Computed values

Calculations on FeB-type lanthanum monosilicide (space group Pnma, no. 62) (under 3 GPa pressure) with PBEsol yield a lattice parameter a of 8.252 angstrom, a b lattice parameter of 3.908 angstrom, a unit-cell parameter c of 5.915 angstrom, a volumetric mass density of 5.815 g/cm3, a mean nearest-neighbour (NN) spacing of 2.767 angstrom and a distance from lanthanum to the closest atom in its first coordination shell of 3.075 angstrom. As measured, LaSi (Pnma) has a = 8.38, b = 3.99, c = 6.02 Å (diffraction, on the paper's own axes). As measured, LaSi (Pnma) at ambient pressure has a density of 5.43 g/cm³ (X-ray).